Computed values

Task: estimate the DD-r2SCANH result for the neutral S vacancy (site 2 of 3) in In₈Te₂Se₃S₃ (space group Pm) (simulation box of 32 atoms).
Answer: calculated widest band gap in the vicinity of the Fermi level 1.050 eV and calculated energy gap between occupied and unoccupied states 1.050 eV

Q: What does HSE06 give for P replacing O (site 4 of 4) in Ta₂Zn₃O₈ (space group C2/c) (1 of 16 replaced)?
A: The calculated widest band gap in the vicinity of the Fermi level is 2.107 eV, the calculated energy gap between occupied and unoccupied states is 2.107 eV, the net magnetic moment of the simulation cell (spin only) is 1 Bohr magnetons and the maximum local spin moment is 0.440 Bohr magnetons.
Measurements on undoped Ta2Zn3O8 (C2/c) find a band gap of 4.5 eV (powder, UV-Vis diffuse reflectance).

Q: What does HISS give for Te replacing Cl (site 1 of 2) in AuCs₄HCl₂ (space group P2/m) (1 of 8 replaced)?
A: The calculated widest band gap in the vicinity of the Fermi level is 2.080 eV, the calculated energy gap between occupied and unoccupied states is 1.373 eV, the net magnetic moment of the simulation cell (spin only) is 1 Bohr magnetons and the maximum local spin moment is 0.807 Bohr magnetons.

Q: What does HSE06 give for Al replacing Cd (site 2 of 6) in cadmium monoxide (space group P3m1) (1 of 24 replaced)?
A: The calculated widest band gap in the vicinity of the Fermi level is 0.633 eV and the calculated energy gap between occupied and unoccupied states is 0.000 eV.
In experiments on undoped CdO (Fm-3m), the optical gap is 2.5 eV.

Q: What does HISS give for C replacing Si in HP-clinoenstatite magnesium metasilicate (C doping level: 25%)?
A: The calculated widest band gap in the vicinity of the Fermi level is 7.584 eV and the calculated energy gap between occupied and unoccupied states is 7.584 eV.
Experimentally, undoped MgSiO3 (enstatite, Pbca) has a band gap of 8.8 eV (300 K, normal-incidence specular reflectance).

Q: What does PBEsol give for sphalerite (zinc monosulfide)?
A: The calculated widest band gap in the vicinity of the Fermi level is 2.085 eV and the calculated energy gap between occupied and unoccupied states is 2.085 eV.
When it is measured, the band gap is 3.6 eV (sphalerite).

Task: estimate the HSE06 result for Bi replacing vanadium in palmierite-type strontium orthovanadate (1 of 4 replaced).
Answer: calculated widest band gap in the vicinity of the Fermi level 3.722 eV and calculated energy gap between occupied and unoccupied states 3.722 eV
In the lab, undoped Sr3V2O8 (R-3m) shows a band gap of 3.45 eV (powder, 295 K, UV-visible diffuse reflectance).

Task: estimate the HSE06 result for PtK₂C₆N₆ (space group P3̄1m).
Answer: calculated widest band gap in the vicinity of the Fermi level 7.325 eV and calculated energy gap between occupied and unoccupied states 7.325 eV

Task: estimate the r2SCAN+D3(BJ) result for a neutral Rh vacancy in LiZrRhSn (space group F-43m) (32-atom cell).
Answer: calculated widest band gap in the vicinity of the Fermi level 0.813 eV and calculated energy gap between occupied and unoccupied states 0.000 eV

Q: What does HSE06+D3(BJ) give for Lu replacing Hf (site 1 of 2) in SnHfS₄ (space group P3m1) (1 of 6 replaced) (remark: doubtful: the k-mesh, or the interpolation on it, may be too coarse)?
A: The calculated widest band gap in the vicinity of the Fermi level is 1.661 eV.

Q: What does TASK give for Re replacing Si in silicon(IV) oxide (space group P6₃22) (Re doping level: 25%)?
A: The calculated widest band gap in the vicinity of the Fermi level is 3.400 eV.
In experiments on undoped SiO2 (phase not stated), the band gap is 9.0 eV (indirect).

Q: What does LDA give for As replacing Ge (site 2 of 2) in GeNO₂ (space group Pm) (1 of 8 replaced)?
A: The calculated widest band gap in the vicinity of the Fermi level is 1.515 eV and the calculated energy gap between occupied and unoccupied states is 0.203 eV.